IrSbTe in No. 29
functional: PBE
volume per atom: 22.7 Å³ per atom

Rb2NaAs7 in P1
functional: r²SCAN
net magnetization: 0.00 μB per atom

Cs2CrSe2 in Cmcm
functional: PBE
volume per atom: 37.3 Å³ per atom

CrVO3 in R-3, element: V
functional: PBEsol+U+V (U and V by linear response)
band gap calculated with PBEsol+U+V: 3.86 eV

La2SiB7 in No. 26
functional: r²SCAN
volume per atom: 12.2 Å³ per atom

RbBeAs in C2/m
functional: r2SCAN+rVV10
D_calc: 3.61 g/cm^3
energy relative to competing phases: -116 meV atom⁻¹
atomization energy per atom: 3.15 eV/atom

NiKO2 in No. 10
functional: r2SCAN+rVV10
calculated E_g (direct): 0.60 eV

CoPt2ScO6 in Imma
functional: r2SCAN+U
volume per atom: 10.7 Å³ per atom

RuCrBa2O6 in No. 166, transition: Curie
functional: r2SCAN disordered spins, mean field
mean-field T_C from the disordered local moment (DLM) state: 1416 K

Rb4OIBr in No. 107
functional: r2SCAN+rVV10
D_calc: 3.61 g/cm^3
energy relative to competing phases: 15 meV atom⁻¹
atomization energy per atom: 2.85 eV/atom

Ti3Hf2Si3 in No. 193
functional: r²SCAN
net magnetization: 0.00 μB per atom

dicobalt boride in No. 70
functional: r²SCAN
volume per atom: 8.6 Å³ per atom
measured: Co2B (I4/mcm): volume = 8.85 Å³/atom (diffraction)

inverse spinel dizinc stannate in No. 74
functional: r²SCAN
r2SCAN high-frequency relative permittivity: 4.08
measured: Zn2SnO4 (Fd-3m): electronic permittivity = 4.06 (film, optical reflectance)

NbCoAs in Pnma
functional: r²SCAN
net magnetization: 0.27 μB per atom

Ga5Co6Ge3 in No. 160
functional: r²SCAN
volume per atom: 12.7 Å³ per atom

ScSrTlF6 in No. 216
functional: r2SCAN0
volume per atom: 18.9 Å³ per atom

magnesium difluoride in No. 227
functional: r2SCAN+U
volume per atom: 26.5 Å³ per atom
measured: MgF2 (P42/mnm): volume = 10.87 Å³/atom (diffraction)

Y2Co2Ga in Immm, no spin
functional: r²SCAN
volume per atom: 18.1 Å³ per atom

Be3Ni2Co2P in No. 115
functional: r²SCAN
net magnetization: 0.00 μB per atom

aluminum orthoarsenate in No. 109
functional: r²SCAN
D_calc: 5.12 g/cm^3
energy relative to competing phases: 22 meV atom⁻¹
atomization energy per atom: 5.12 eV/atom
measured: AlAsO4 (alarsite, P3121): density = 3.32 g/cm³

CoNiPt3Cu in P-6
functional: r²SCAN
volume per atom: 13.6 Å³ per atom

In2BaO4 in No. 11
functional: PBEsol
D_calc: 6.30 g/cm^3

Fe3OCl6 in No. 38
functional: r2SCAN+U+rVV10
formation energy per atom: -1.13 eV/atom

Sn2InSm in No. 123
functional: PBEsol
D_calc: 8.31 g/cm^3
DOS at the Fermi level: 0.44 per eV per atom